Calculated properties

- TiWCoAl in Pmmm, no. 47: PET-OMat-S (machine-learned potential) (remark: without LO-TO splitting) highest zone-center phonon 388 cm⁻¹
- Ge$_3$Sb$_4$ in P31c, no. 159: SevenNet-l3i5 (machine-learned potential) lowest optical phonon at the zone centre (negative if imaginary) 19.39 cm⁻¹
- trigonal WVS2Te2 in P3m1: HSE06 magnetic moment 0.21 μB per atom
- ordered InTe$_{0.5}$S$_{0.5}$ in R$\bar{3}$m, no. 166: MACE-MPA-0 (machine-learned potential) lowest optical phonon at the zone centre (negative if imaginary) 58.88 cm⁻¹
- Cd10SSe9 in Cm, +4.5% shear strain between [010] and [100]: PBEsol hole mass (harmonic mean over directions) 0.147 m_e, energy relative to the unstrained cell 3.197 meV/atom, shear stress 0.823 GPa
- Ti3NbN4 in P4/mmm, +1.2% uniaxial strain along [110]: PBE volume 10.0 Å³ per atom
- Cd$_3$SSe$_2$ in I4/mmm, no. 139: PET-OMat-S (machine-learned potential) volume 22.8 Å³ per atom
- TaMo3S8 in P-6m2: optB88-vdW formation energy -1.12 eV per atom
- manganese aluminium boride MAB phase in Cmmm, no. 65, ε_[100] = -1.2%, uniaxial: PBE volume 9.0 Å³ per atom; vs lab value: unstrained Mn2AlB2 (Cmmm): volume 9.35 Å³/atom (diffraction)
- chromium(VI) oxide in Ama2, no. 40: LDA calculated smallest direct gap 1.769 eV; vs lab value: optical gap 2.0 eV (crystalline)
- α-quartz silicon dioxide, ε_[1$\bar{1}$00] = +3%, uniaxial: HSE06 calculated band gap 7.51 eV; vs lab value: unstrained SiO2 (quartz, P3121): band gap 9.0 eV (approximate)
- ordered Hf$_{0.75}$Ti$_{0.25}$O$_2$ in P$\bar{4}$3m, no. 215: r2SCAN lattice constant a 5.048 Å, density 9.182 g/cm³, mean distance to the nearest neighbour 1.994 Å
- ordered Sn$_{0.25}$Si$_{0.25}$Ge$_{0.5}$ in R3m, no. 160, +2.4% strain along [0001], no Poisson relaxation: PBEsol calculated band gap 0.00 eV
- YScSb4 in Amm2: PET-OMat-S (machine-learned potential) (remark: without LO-TO splitting) highest zone-center phonon 162 cm⁻¹
- SrAg$_2$Al$_2$ in I4/mmm, no. 139: revPBE density of states within about 0.2 eV of the Fermi level 0.463 states/eV per atom
- AuCu6 in R-3m: PET-OMat-S (machine-learned potential) elastic constant C44 37.67 GPa, Poisson's ratio (Hill average) 0.370, longitudinal speed of sound in a polycrystal 4.267 km/s, transverse speed of sound in a polycrystal 1.938 km/s, elastic Debye temperature 276.9 K